First-principles data

Zn8FeGa3O9N3 (P1), (010) surface
functional: r2SCAN
adsorption energy of the undissociated H₂ molecule with the r²SCAN meta-GGA: -0.15 eV

triclinic Zr₃O₃N₂ (P-1)
functional: r2SCAN
crystal density: 5.03 g/cm3
cohesive energy: 7.26 eV/atom

tetragonal Sc₇Ta₂N₇ (P4/nmm)
functional: r2SCAN
atomic volume: 12.3 Å³ per atom

(001)-oriented monoclinic AgScHfSe₄ surface (Pm)
functional: r2SCAN
E_surf: 0.29 J/m^2

tetragonal BaLa₂Cu₂O₇ (I4/mmm)
functional: r2SCAN
B0: 152 GPa

monoclinic BTe (C2/m)
functional: HSE06
heat of formation: 0.09 eV/atom

tetragonal Ba₂CaMoO₆ (I4/m)
functional: HSE06
theoretical bandgap energy: 3.55 eV

monoclinic RbLiO₂ (P2₁/c)
functional: HSE06
theoretical bandgap energy: 4.33 eV

triclinic K₂Si₄O₉ (P-1)
functional: HSE06
theoretical minimum vertical gap between the valence and conduction bands: 5.85 eV

monoclinic Hf₄C₂N (C2/m), neutral V_N
functional: r2SCAN
M_tot(with vacancy) − M_tot(pristine): 0.00 μ_B

rhombohedral CdHfN₂ (R-3m)
functional: HSE06
theoretical bandgap energy: 2.88 eV

orthorhombic RbSnBr₃ (Pnma)
functional: HSE06
heat of formation: -1.27 eV/atom

monoclinic LiAgCuMg₄In₂AlS₁₀ (P2₁)
functional: r2SCAN
heat of formation: -1.20 eV/atom

(211)-oriented orthorhombic Na₂Ni₃Ge₅ surface (Ibam), NM calculation
functional: r2SCAN+rVV10
WF: 3.95 eV

rhombohedral Nb₂PSe₂ (R-3m)
functional: r2SCAN
theoretical bandgap energy: 0.00 eV

(40-41)-oriented rhombohedral Ce₃Y₅O₁₃ surface (R-3)
functional: r2SCAN
E_surf: 0.86 J/m^2

(1-10)-oriented triclinic LuY₂CuO₆ surface (P-1)
functional: r2SCAN
E_surf: 0.97 J/m^2

tetragonal ThCo₄Pb (I-4m2)
functional: r2SCAN
atomic volume: 16.4 Å³ per atom

triclinic K₄MgO₃ (P-1)
functional: r2SCAN+rVV10
theoretical minimum vertical gap between the valence and conduction bands: 3.19 eV

Lu7CdW4O24 (P1)
functional: r2SCAN+U
crystal density: 9.45 g/cm3
total density of states (TDOS) at EF: 0.452 per eV per atom

monoclinic Li₁₂CuZn₁₆Sb₄S₃₂ (P2), NM calculation
functional: r2SCAN
heat of formation: -0.91 eV/atom

AcB3O6 (R-3c)
functional: r2SCAN+rVV10
heat of formation: -2.95 eV/atom

cubic K₂Pb₂(SO₄)₃ (I2₁3)
functional: r2SCAN
heat of formation: -1.73 eV/atom

tetragonal ScCoGa₄Ge (P4/mmm)
functional: r2SCAN
heat of formation: -0.36 eV/atom

Ba2La2Si2O9 (P21/c)
functional: r2SCAN
atomic volume: 16.5 Å³ per atom

tetragonal CsPt₅₀ (I4/m)
functional: r2SCAN
shear modulus: 45 GPa
E: 128 GPa

trigonal PdTeSe (P3m1)
functional: r2SCAN+rVV10
crystal density: 7.88 g/cm3
formation energy ΔEcp relative to the most competing phases: -4 meV atom⁻¹
cohesive energy: 3.56 eV/atom
total density of states (TDOS) at EF: 0.43 per eV per atom

(110)-oriented tetragonal KGaTe₂ surface (I4/mcm)
functional: r2SCAN+rVV10
E_surf: 0.31 J/m^2

tetragonal FeNi₃ (P4/mmm)
functional: r2SCAN
atomic volume: 10.8 Å³ per atom
expt.: FeNi3 (Pm-3m): volume = 11.14 Å³/atom (diffraction)

orthorhombic La₂Ta₁₂O₃₃ (Cmmm)
functional: r2SCAN
atomic volume: 13.9 Å³ per atom

(103)-oriented tetragonal Ag₅Ga₆O₁₂ surface (I-4)
functional: r2SCAN
E_surf: 0.87 J/m^2

tetragonal KNaSr₃Ir₈Si₈ (P4/nmm)
functional: r2SCAN+rVV10
heat of formation: -0.81 eV/atom